Computed values

AlScN2 (P3m1, trigonal) by HSEsol => calculated lowest direct band-gap energy E_dir 4.547 eV
InGa3P4 (R3m, rhombohedral) by GGA-PBEsol => calculated lowest direct band-gap energy E_dir 1.007 eV
B-α cesium tin iodide by HSE06 => calculated lowest direct band-gap energy E_dir 0.802 eV
tin(IV) chloride (SnCl4) (P2/c, monoclinic) by HSE06@PBE => calculated lowest direct band-gap energy E_dir 3.756 eV
ZrHf3Ba4O10S2 (P4mm, tetragonal), (001)-plane biaxial strain: -1% by HSE06@PBE => calculated lowest direct band-gap energy E_dir 3.695 eV
ilmenite-type lithium niobate, pressure: 12 GPa by WC => calculated lowest direct band-gap energy E_dir 3.783 eV; vs experiment: LiNbO3 (R3c) at ambient pressure: smallest direct gap 3.8 eV (single crystal, optical absorption)
In2AlP2Sb (I-4m2) by GW (G0W0 from PBE) => calculated lowest direct band-gap energy E_dir 0.772 eV
C (Fd-3m) by LDA => calculated lowest direct band-gap energy E_dir 5.585 eV; vs experiment: smallest direct gap 7.3 eV (ultraviolet reflectance with Kramers-Kronig analysis)
TiHf3O8 (Cmmm, orthorhombic) by SCAN => calculated lowest direct band-gap energy E_dir 2.043 eV
beta-silicon nitride, under +3% shear between [11-20] and [1-100] by GFN1-xTB (tight binding) => calculated lowest direct band-gap energy E_dir 5.165 eV; vs experiment: unstrained Si3N4 (cubic spinel, Fd-3m): band gap 4.8 eV (powder, soft X-ray absorption and emission spectroscopy)
AlGa3P4 (Amm2, orthorhombic), pressure: 4.5 GPa by HSE06@PBE => calculated lowest direct band-gap energy E_dir 2.201 eV
AlBN2 (P3m1, trigonal), (0001)-plane biaxial strain: +4.5% by HSE06@PBE => calculated lowest direct band-gap energy E_dir 5.642 eV
NaCl-type strontium oxide, under uniaxial strain of +2% in the [001] direction, other dimensions fixed by SCAN => calculated lowest direct band-gap energy E_dir 3.858 eV; vs experiment: unstrained SrO (NaCl type, Fm-3m): smallest direct gap 5.79 eV (single crystal, 2 K, direct gap at X point)
B4 magnesium oxide, +0.8% [0001] uniaxial strain by HSE06@PBE => calculated lowest direct band-gap energy E_dir 5.088 eV; vs experiment: unstrained MgO (rocksalt, Fm-3m): band gap 7.77 eV (300 K)
CsNa3S2 (C2/m), on the lattice of CsAg3S2 by HSE06 => calculated lowest direct band-gap energy E_dir 3.087 eV
alpha-LiAlO2 (R-3m) by LDA+U => calculated lowest direct band-gap energy E_dir 6.928 eV
Ge2ZrTiO6 (Pmm2, orthorhombic) by PBE0 => calculated lowest direct band-gap energy E_dir 4.006 eV
zinc-blende AlAs (F-43m), -4.5% biaxial strain in the (001) plane, other dimensions held by GW (G0W0 from PBE) => calculated lowest direct band-gap energy E_dir 3.163 eV; vs experiment: unstrained AlAs (F-43m): smallest direct gap 3.0 eV (298 K)
Si3Ge2Sn (Imm2, orthorhombic), +1% biaxial (001) strain at constant perpendicular cell length by HSE06@PBE => calculated lowest direct band-gap energy E_dir 0.758 eV
Mg4SeTe3 (P3m1, trigonal) by HSE06@PBE => calculated lowest direct band-gap energy E_dir 2.887 eV
BST50 (BaSrTi2O6) (Amm2, orthorhombic), at the lattice parameters of BaSrHf2O6 by RPBE => calculated lowest direct band-gap energy E_dir 2.726 eV; vs experiment: BaSrTi2O6 (alloy, Pm-3m): smallest direct gap 3.96 eV (film, optical transmittance)
Pb4Te3Se (P-43m, cubic) by HSE06+D3(BJ) => calculated lowest direct band-gap energy E_dir 1.078 eV
brookite titanium dioxide (Pbca, orthorhombic) by HSE06 => calculated lowest direct band-gap energy E_dir 3.791 eV; vs experiment: band gap 3.2 eV (brookite)
BaPbHf2O6 (Pmm2) by RPBE => calculated lowest direct band-gap energy E_dir 3.813 eV
ZrAlLuO5 (Amm2, orthorhombic), pressure: 6 GPa by TPSS => calculated lowest direct band-gap energy E_dir 3.975 eV
Ga2SeS, 2D form by HSE06@PBE => calculated lowest direct band-gap energy E_dir 2.976 eV
GeSi11 (P-4m2, tetragonal), +3.6% biaxial (001) strain at constant perpendicular cell length by HSEsol => calculated lowest direct band-gap energy E_dir 0.906 eV
Al3As2Sb (I-4m2, tetragonal) by r²SCAN => calculated lowest direct band-gap energy E_dir 1.596 eV
Ga4SeS3 (P3m1), +2.4% uniaxial strain along [1-100] by PBE+D3(BJ) => calculated lowest direct band-gap energy E_dir 1.109 eV
Sn2GeSiO8 (Pmmm, orthorhombic) by PBE0 => calculated lowest direct band-gap energy E_dir 3.692 eV
PtTiSi (F-43m, cubic), at the lattice parameters of TiNiSi by GW (G0W0 from PBE) => calculated lowest direct band-gap energy E_dir 2.692 eV
LuBiGa2O6 (P4/mmm) by HSE06@PBE => calculated lowest direct band-gap energy E_dir 3.799 eV